Calculated properties

Compound, Symmetry, System, Functional, Remark, Result, observed
Sc3Mg3RhPd2, P-62m, -, r2SCAN, -, density 5.10 g/cm³; energy above competing phases 55 meV/atom; cohesive energy 4.03 eV/atom; states at Fermi level 0.69 per eV per atom, -
Re2Al3Si, P4mm, -, r2SCAN, -, largest atomic moment 0.31 μB; magnetisation 0.09 T; size of the spin polarisation at Fermi level 62 %; lead of parallel spins over the best other order 8 meV per magnetic atom, -
MoS₆Ta₂, No. 8, -, r2SCAN, -, net magnetic moment 0.0 μB/atom, -
AsMgNi₂, No. 225, -, r2SCAN, -, net magnetic moment 0.0 μB/atom, -
CaPdSb, No. 216, -, "r2SCAN, for the best-conducting or the mean polarisation", -, energy of the lowest plasmon for the best-conducting or the mean polarisation 1.76 eV, -
TiNbSbO6, C2, -, "an independent-particle absorption spectrum (r2SCAN, shifted to HSE06's gap)", -, birefringence at 589 nm 0.112; refractive index at 589 nm 2.47; computed height of the onset of absorption above the band gap 0.04 eV, -
Cs2RbCuS2, P42/mnm, -, r2SCAN+rVV10, -, computed least direct gap 1.73 eV, -
CaPbSr, No. 62, -, r2SCAN, -, mean electron effective mass 0.26 m_e, -
As₂P₇Sn₁₂, No. 164, -, r2SCAN, -, formation energy 0.0 eV/atom, -
AgCaCl3, Cmcm, temperature: 300, "PET-OMAD, anharmonic (SCPH), at 300 K (on a structure that the potential relaxed and DFT didn't)", -, volume at 300 K by SCPH in a learned potential 23.75 Å³ per atom, -
AcFTe₂, No. 38, -, r2SCAN+rVV10, -, density 7.37 g/cm³; energy above competing phases 84 meV/atom; cohesive energy 4.74 eV/atom; states at Fermi level 0.14 per eV per atom, -
NaGaS2, I-42d, -, r2SCAN, -, density 2.86 g/cm³; cohesive energy 3.59 eV/atom, -
LiPtSb, No. 216, -, r2SCAN, -, density 9.30 g/cm³; cohesive energy 3.93 eV/atom; states at Fermi level 0.45 per eV per atom, -
Ba2OTe, P4/nmm, -, HSE06, -, computed band gap 2.6 eV, optical gap 3.0 eV (approximate value)
SrNi3S4, I-42m, -, PBEsol, -, net magnetic moment 0.0 μB/atom, -
tetragonal lithium metaborate, -, -, "r2SCAN, of the electrons alone, at long wavelengths", -, refractive index 1.677; birefringence 0.020, -
plumbous iodide, No. 58, -, r2SCAN+rVV10, without LO-TO splitting, highest zone-center phonon frequency 113 cm-1, "PbI2 (layered hexagonal, P-3m1): highest zone-centre phonon 94.1 cm⁻¹ (film, 300 K, Raman)"
Ge4Te3I2, P-3m1, -, r2SCAN+rVV10, -, density-of-states mass of the electrons 1.16 mₑ; electron mass in the lightest direction 0.34 mₑ; electron mass in the heaviest direction 13.08 mₑ; electrons' distance to the next band at their edge 0.00 eV; density-of-states mass of the holes 0.17 mₑ; hole mass in the lightest direction 0.07 mₑ, -
NaScSe₃Zn, No. 62, -, r2SCAN+rVV10, -, "lowest optical vibration 14 cm⁻¹; highest vibration at Γ, with the longitudinal shift 299 cm⁻¹; total width of the hyperbolic ranges 165 cm⁻¹; lowest polar vibration 62 cm⁻¹", -
F₆RbSnY, No. 11, -, r2SCAN, -, net magnetic moment 0.0 μB/atom, -
BiO₆Pb₂V, No. 36, -, r2SCAN, -, density 7.77 g/cm³; energy above competing phases 7 meV/atom; cohesive energy 4.76 eV/atom, -
CoGaNd₂O₆, No. 148, spin polarisation off, r2SCAN+U, -, formation energy -2.8 eV/atom, -
YbAg4, Pnma, -, PBE, -, volume 21 Å³/atom, -
YTiSi3, P63/mmc, -, r2SCAN, -, volume 18 Å³/atom, -
NaSn2S, R-3m, -, r2SCAN+rVV10, -, volume 30 Å³/atom, -
Rh₃SZr₅, No. 193, -, r2SCAN, -, net magnetic moment 0.0 μB/atom, -
AgS₂Y, No. 109, -, r2SCAN, -, formation energy -1.5 eV/atom, -
CaY2S3, P-3m1, -, "r2SCAN, from the optical spectrum", -, plasma energy of the free electrons 3.50 eV, -
BrIPdTe, No. 2, -, r2SCAN+rVV10, -, static dielectric constant 27, -
RbF2, I4/mmm, -, r2SCAN+rVV10, -, computed band gap 1.9 eV, -
Zr2Te4O11Cl2, P-1, -, r2SCAN, -, electronic permittivity by r2SCAN 4.39, -
Sc5Rh4Cd7, P4/mmm, -, r2SCAN, -, formation energy -0.6 eV/atom, -